Computed values

Crystal; Space group; System; Method; Remark; Atomic volume [Å^3/atom]; experiment
Ti4CN3; Cmmm; -; DFT (PBEsol); -; 9.4; -
TiGeN2O; Cm; -; PET-MAD-S 1.6 (machine-learned potential); -; 14.2; -
SnSi2GeO8; P2; -; DFT (PBEsol); -; 9.1; -
Cu3In5; Pm; biaxial ε_∥ = -0.5%, (001) plane; PET-OMat-S (machine-learned potential); -; 20.6; -
NaCl-type YSb; -; -; DFT (PBEsol); -; 28.6; volume = 29.28 Å³/atom (diffraction)
In2GaAlSe6; R3; +1% uniaxial strain along [0001]; DFT (PBE); -; 24.3; -
MnMg2In; Fm-3m; -; DFT (LDA); -; 19.1; -
Cd3S2Se; Cm; biaxial ε_∥ = -2.25%, (100) plane; Stillinger-Weber (force field); -; 25.0; -
ZrGeO4; R-3m; -; rigid-ion Morse (force field); -; 26.6; ZrGeO4 (I41/a): volume = 10.41 Å³/atom (diffraction)
FeCoPt; P3m1; -; DFT (PBEsol); -; 12.6; -
AgLiTa2O6; Cmmm; at p = 4 GPa; DFT (PBE); -; 11.8; -
Nb2O5; Pmm2; +0.5% biaxial strain in the (010) plane; DFT (PBEsol); -; 12.4; unstrained Nb2O5 (C2/c): volume = 11.91 Å³/atom (diffraction)
Sn3SeTe2; P-3m1; biaxial ε_∥ = -0.75%, (0001) plane; DFT (PBE); -; 31.2; -
CSi5; P3m1; -; DFT (PBE); -; 17.0; -
PdMnSb; I-4m2; -; DFT (PBEsol); not the ground state; 19.5; PdMnSb (F-43m): volume = 20.16 Å³/atom (diffraction)
Nb2CN; Pm; -3% biaxial strain in the (100) plane; CHGNet 0.3.0 (machine-learned potential); -; 11.1; -
SrTaNb2O6; Amm2; -; DFT (LDA); -; 12.2; -
ScNbCS; R3m; -2.4% uniaxial strain along [0001]; DFT (PBEsol); -; 13.7; -
TiWAl10; P312; -; EAM (force field); -; 17.0; -
BiSb3SeTe5; R3m; biaxial ε_∥ = -2%, (0001) plane; PBE+D3(BJ); -; 30.5; -
Ca2YNbO6; Cc; -; DFT (PBE); -; 15.3; -
wurtzite GaP; -; -; DFT (PBEsol); -; 20.6; GaP (F-43m): volume = 20.24 Å³/atom (diffraction)
ordered Hf0.25Zr0.75O2; P-4m2; biaxial ε_∥ = -3%, (001) plane; PET-OMAD-S (machine-learned potential); -; 10.5; -
PtS; P4_2/mmc; biaxial ε_∥ = +1.5%, (001) plane; DFT (PBE); -; 19.4; unstrained PtS (P42/mmc): volume = 18.36 Å³/atom (diffraction)